Task: estimate the PW91 result for MnZnS2 [Cm].
Answer: net magnetization 0.0 Bohr magnetons per atom

Task: estimate the PBEsol result for ZrCo7Si8 [Pmmm].
Answer: net magnetization 0.1 Bohr magnetons per atom

Q: What does PBEsol give for Ca2RuO4 [Cmce] (-1% biaxial strain parallel to (001))?
A: The net magnetization is 0.2 Bohr magnetons per atom.

Q: What does PBE give for TiVO4 [I-4m2] (under uniaxial strain of +3.6% in the [001] direction, other dimensions fixed)?
A: The net magnetization is 0.2 Bohr magnetons per atom.

Task: estimate the TPSS result for La2TiCoO6 [Fm-3m] (at 16 GPa).
Answer: net magnetization 0.1 Bohr magnetons per atom

Task: estimate the PBE result for Ni21Pb2C6 [Fm-3m].
Answer: net magnetization 0.0 Bohr magnetons per atom

Task: estimate the PBE result for ordered Sr0.5Ca0.5RuO3 [I-42m] (uniaxial [100] strain of -3%).
Answer: net magnetization 0.4 Bohr magnetons per atom

Task: estimate the PBE result for Mn5FeSn2 [Amm2] (-2.4% biaxial strain parallel to (010)).
Answer: net magnetization 1.2 Bohr magnetons per atom

Task: estimate the r2SCAN result for Fe2Ru3Ni3 [Pmmm] (under uniaxial strain of +2.4% in the [010] direction, other dimensions fixed).
Answer: net magnetization 1.0 Bohr magnetons per atom

Task: estimate the r2SCAN result for CsV3F10 [Pmma].
Answer: net magnetization 0.0 Bohr magnetons per atom

Q: What does optB86b-vdW give for ordered VS0.5Se1.5 [P3m1]?
A: The net magnetization is 0.3 Bohr magnetons per atom.

Task: estimate the PW91 result for Li2VSe2 [Fmm2].
Answer: net magnetization 0.6 Bohr magnetons per atom

As measured, SrFeO3 (Pm-3m) has a saturation moment per atom of 0.7 μB (in a saturating field, 4 K, pulsed-field magnetization along [111]).
Task: estimate the PW91 result for cubic perovskite SrFeO3 [Pm-3m].
Answer: net magnetization 0.7 Bohr magnetons per atom

Q: What does PBE give for RhCo [R-3m] (-3% biaxial strain parallel to (11-20))?
A: The net magnetization is 0.9 Bohr magnetons per atom.

Task: estimate the LDA result for CoBi2GeO6 [R3] (-2.25% biaxial (0001) strain at constant perpendicular cell length).
Answer: net magnetization 0.3 Bohr magnetons per atom

Measurements on CoPd (alloy, Fm-3m) find a saturation moment per atom of 1.165 μB (magnetic induction).
Q: What does WC give for CoPd [R-3m]?
A: The net magnetization is 1.1 Bohr magnetons per atom.

Task: estimate the PBE result for Y2FeSi3 [P6_3/mmc].
Answer: net magnetization 0.0 Bohr magnetons per atom

Q: What does PBE give for a two-dimensional structure of CrNiBr6?
A: The net magnetization is 0.3 Bohr magnetons per atom.

Q: What does PBE give for TaCrMoC3 [P3m1] (+1% biaxial strain parallel to (0001))?
A: The net magnetization is 0.3 Bohr magnetons per atom.

Task: estimate the r2SCAN result for MnCoPd3Fe3 [P-4m2].
Answer: net magnetization 1.9 Bohr magnetons per atom

Q: What does PBE give for Ti5Cr2N7 [C2/m] (C2/m order with 38% unlike pairs)?
A: The net magnetization is 0.2 Bohr magnetons per atom.

Task: estimate the PBE result for Lu5Ni2Sb [I4/mcm].
Answer: net magnetization 0.0 Bohr magnetons per atom

Task: estimate the r2SCAN result for Sr4V2O9 [P63/m].
Answer: net magnetization 0.0 Bohr magnetons per atom

Task: estimate the r2SCAN result for Sr4V2O7 [Cmce].
Answer: net magnetization 0.0 Bohr magnetons per atom

Q: What does PBEsol+U give for a sheet of NiV2O6 (+1% biaxial strain in its plane)?
A: The net magnetization is 0.2 Bohr magnetons per atom.

Q: What does PBEsol give for Fe2Pt3Pd3 [P-4m2]?
A: The net magnetization is 1.1 Bohr magnetons per atom.

Task: estimate the r2SCAN result for Co2AuIn2 [P3m1].
Answer: net magnetization 0.6 Bohr magnetons per atom

Q: What does r2SCAN give for Hf2VN3 [Immm] (magnetic moments reversed on every other (001) plane)?
A: The net magnetization is 0.0 Bohr magnetons per atom.

Q: What does WC give for Co2Pt2PdNi [C2/m] (+0.5% biaxial strain parallel to (001))?
A: The net magnetization is 0.9 Bohr magnetons per atom.

Q: What does PBEsol give for MnFeNi2 [I-4m2] (under uniaxial strain of +1.5% in the [100] direction, other dimensions fixed) (remark: not the ground state)?
A: The net magnetization is 0.6 Bohr magnetons per atom.

Task: estimate the PBE result for RhCoCuAl [F-43m].
Answer: net magnetization 0.3 Bohr magnetons per atom

Q: What does optB86b-vdW give for Hf3CrN4 [C2/m]?
A: The net magnetization is 0.1 Bohr magnetons per atom.